Computed values

crystal, space group, method, result, lab value
Sn6SiO8, P6_3mc, DFT-r2SCAN, cell volume per atom 18 Å³/atom, volume 18.77 Å³/atom (diffraction)
TlBO2, P41, "a search for hops corrected in HSE06 (with a learned potential, which alone relaxed some or all structures)", HSE06-calculated migration energy Em of Cu_i along the easiest route 0.679 eV, -
Ga(NH3)3F3, P2_1/c, r2SCAN+rVV10, hole polaron level above the VBM 4.14 eV; EST (hole) 1.665 eV, -
ordered NaBr0.5Cl0.5, R-3m, r2SCAN+rVV10, incompressibility 27 GPa, -